Ba2CaMgN8 (C2) by MS-PBEl → density of states N(E) averaged over approximately E_F ± 0.4 eV 0.515 states/eV per atom
SZr (P4/nmm) by PBEsol → V/N 17.3 Å3/atom; vs lab value: volume 19.88 Å³/atom (diffraction)
AgAuCl6 (R-3), ε_biax = -1.5% in the (0001) plane by CHGNet 0.3.0 (machine-learned potential) → V/N 24.3 Å3/atom
calcium ferrite-type In2O4Sr, ε_biax = +0.8% in the (001) plane by PBEsol → ε_s 15.2; vs lab value: unstrained In2O4Sr (Pnma): static permittivity 12.3 (polycrystal, 96.5% dense, microwave dielectric measurement)
TaMnFeSn (F-43m) by HISS → computed E_g (direct) 2.800 eV, directional harmonic mean hole mass ⟨1/m_h*⟩⁻¹ 0.452 m_0, modulus of rigidity (Hill average) 168.8 GPa, Hill-averaged Young's modulus 412.3 GPa, C11 458.1 GPa, C12 141.1 GPa
Ag2HgSSnTe3 (Cm) by PBEsol → bulk modulus 46 GPa
Ga4As3N (P-43m) by MS-B86bl → density of states N(E) averaged over approximately E_F ± 0.4 eV 0.177 states/eV per atom, enthalpy of mixing ΔH_mix from the F-43m end members GaAs and GaN 209.3 meV/atom
SrPdH6 (R-3m), -0.75% uniaxial strain along [0001] by WC → computed E_g (direct) 2.510 eV
half-Heusler MgPtSb (F-43m), ε_biax = +1% in the (110) plane by WC → density of states N(E) averaged over approximately E_F ± 0.2 eV 0.419 states/eV per atom, mean Fermi velocity ⟨v_F⟩ 7.740 10⁵ m/s, energy relative to the unstrained structure 1.978 meV/atom, mean in-plane stress σ_∥ (positive = tensile) 1.450 GPa
tetragonal C2Sr, ε_biax = +0.5% in the (100) plane by PET-OMat-S (machine-learned potential) → V/N 19.4 Å3/atom; vs lab value: unstrained C2Sr (I4/mmm): volume 19.09 Å³/atom (diffraction)
Rh2In2Sn (P-3m1) by PBEsol+DMFT → largest long-lived d-shell local moment in the paramagnetic state 0.028 Bohr magnetons, largest instantaneous d-electron local moment 1.133 Bohr magnetons, mass enhancement factor 1.076
CdLiO4P (I-4) by optB88-vdW → directional harmonic mean hole mass ⟨1/m_h*⟩⁻¹ 3.594 m_0
ordered Rb0.5Cs0.5CdAs (P-3m1) by r2SCAN → computed E_g (direct) 0.181 eV
N2OSi2 (Cc) by r2SCAN → ΔH_f -1.76 eV atom⁻¹; vs lab value: N2OSi2 (sinoite, Cmc21): formation enthalpy -887.5 kJ/mol (298.15 K)
PdZnZr4 (P4/mmm) by r2SCAN → V/N 20.1 Å3/atom
Cl5Cs2ISn (I4mm) by PET-MAD-S 1.6+D3(BJ) (machine-learned potential) → V/N 33.2 Å3/atom